DFT results

In experiments on unstrained WB (I41/amd), the volume is 10.27 Å³/atom (diffraction). With r²SCAN, we obtain for orthorhombic WB (+1.6% [010] uniaxial strain) a volume of 10.4 Å³/atom.
Calculations on trigonal Sn₃Ge₂Si (P3m1, #156) (+1.5% equibiaxial strain in (0001)) with MACE-MPA-0 (machine-learned potential) yield a volume of 29.2 Å³/atom.